First-principles data

Crystal & Symmetry & System & Theory & Result & observed \\
\hline
NaGdO$_{2}$ & I4$_{1}$/amd, tetragonal & - & r²SCAN & volume per atom 14.2 Å³ per atom & volume 14.28 Å³/atom (diffraction) \\
LaPd$_{2}$ & P6/mmm, hexagonal & (0001) biaxial strain, ε = -1% & GGA-PBE & volume per atom 22.7 Å³ per atom & - \\
SrSnBr$_{4}$ & P4/nmm, tetragonal & - & LDA & calculated direct band gap 2.600 eV & - \\
ordered Hf$_{0.25}$Ti$_{0.75}$O$_{2}$ & C2/m, monoclinic & - & r²SCAN & volume per atom 10.9 Å³ per atom & - \\